Computed values

We ran DFT-LDA on the (110) FH3Na4 surface (P4/mmm) (7.2-Å-thick slab) and found that its calculated bandgap is 3.34 eV.

We ran PBE0@PBE on the (110) BaF4Zn surface (Cmc21) (4.0-Å-thick slab) and found that its calculated bandgap is 8.09 eV.

We ran HSEsol on a sheet of I2MgO6 (P3) (1 layer thick) and found that its calculated bandgap is 4.21 eV.

When CuS2Sb (Pnma) is calculated with GGA-PBEsol, the calculated bandgap is 0.61 eV. Experiment gives CuS2Sb (Pnma) an optical gap of 1.4 eV (taken as an indirect edge, at an unstated temperature, by diffuse reflectance, on a powder).

When Al8C3Ge3 (Cm) is calculated with SCAN, the calculated bandgap is 0.00 eV.

We ran GLLB-SC on the (0001) rhombohedral In2O3 surface (9.8-Å-thick slab) and found that its calculated bandgap is 3.06 eV. When bulk In2O3 (corundum type, R-3c) is measured, the band gap is 3.0 eV (approximate).

When GeInO7SiY (P1) is calculated with GGA-PBE, the calculated bandgap is 3.10 eV.

We ran GGA-PBE on the (111) cuprite Cu2O surface (9.9-Å-thick slab) and found that its calculated bandgap is 0.49 eV. As measured, bulk Cu2O (Pn-3m) has a band gap of 2.17 eV (0 K, direct).

When F6Li2Sn (P-31m) is calculated with r2SCAN meta-GGA, the calculated bandgap is 6.32 eV.

We ran HSE06@PBE on the (10-10) surface of wurtzite SiGe (P63mc) (10.1 Å film, hydrogen-capped) and found that its calculated bandgap is 1.47 eV. Experimentally, Si0.5Ge0.5 (alloy, amorphous) has an optical gap of 1.45 eV (film, hydrogenated a-Si,Ge:H, about 50 at.% Ge, glow discharge, Tauc plot).

We ran HSE06 hybrid DFT on TiSn2SiO8 (C2/m) and found that its calculated bandgap is 3.38 eV.

When BaSrSi4 (C2221) is calculated with DFT-LDA, the calculated bandgap is 0.00 eV.

We ran DFT-LDA on the (100) Ge2NiZr surface (Pmn21) (3.9-Å-thick slab) and found that its calculated bandgap is 0.00 eV.

When the (010) Al6AsP2Sb3 surface (Cm) (12.4-Å-thick slab) is calculated with GGA-PBE, the calculated bandgap is 0.62 eV.

We ran HSE06 hybrid DFT on the (11-20) surface of SnSi3 (P3m1) (6.1 Å film, hydrogen-capped) and found that its calculated bandgap is 2.68 eV.

When MgCu2 (Fd-3m) is calculated with LDA (VWN), the calculated bandgap is 0.00 eV. Experiment gives it a band gap of 0 eV (metallic, no gap).

When a sheet of CdPbO2 (P4mm) (2 layers) is calculated with rev-vdW-DF2, the calculated bandgap is 1.18 eV.

When the (110) ordered Ge0.5Si0.5O2 surface (C2221) (15.2-Å-thick slab) is calculated with HSE06@PBE, the calculated bandgap is 6.00 eV.

We ran GGA-PBEsol on Ag4Au2In5Sn (Cm) and found that its calculated bandgap is 0.00 eV.

When a sheet of GaIn5Te6 is calculated with HSE06@PBE, the calculated bandgap is 2.17 eV.

When a (0001) film of MgO3Sn (thickness of about 10 Å, with substitution of the outermost Mg by Cd) is calculated with HSEsol, the calculated bandgap is 3.56 eV.

We ran GGA-PBEsol on SnSiGe2S8 (C2) and found that its calculated bandgap is 1.45 eV.

When the (100) surface of GeSi4 (C2/m) (16.9 Å film, hydrogen-capped) is calculated with HSE06@PBE, the calculated bandgap is 1.50 eV. In the lab, Si0.8Ge0.2 (alloy, amorphous) shows an optical gap of 1.62 eV (film, hydrogenated (a-Si1-xGex:H), glow discharge).

We ran HSE06@PBE on the (001) BiCdClS2 surface (Pnma) (6.3-Å-thick slab) and found that its calculated bandgap is 2.07 eV.

When the (111) vacancy-ordered double perovskite Br6Rb2Sn surface (12.3-Å-thick slab) is calculated with PBE0@PBE, the calculated bandgap is 3.33 eV.

When the (11-20) AlGaO3 surface (R3c) (9.9-Å-thick slab) is calculated with GGA-PBE, the calculated bandgap is 2.17 eV. In experiments on AlGaO3 (alloy, R-3c), the band gap is 6.45 eV (film, XPS energy-loss onset).

We ran GGA-PBEsol on the (11-20) CNTiW surface (P3m1) (4.3-Å-thick slab) and found that its calculated bandgap is 0.00 eV.

We ran r2SCAN meta-GGA on AgK2P (Cmcm) and found that its calculated bandgap is 1.46 eV.

We ran GGA-PBE on Cs2F6Zr (P-3m1) and found that its calculated bandgap is 7.27 eV.

When CSi3 (R3m) is calculated with DFT-LDA, the calculated bandgap is 0.00 eV.

We ran PBE0@PBE on a sheet of Ga3SbTe6 and found that its calculated bandgap is 1.27 eV.

We ran HSE06 hybrid DFT on BrClCuLi (P3m1) and found that its calculated bandgap is 3.18 eV.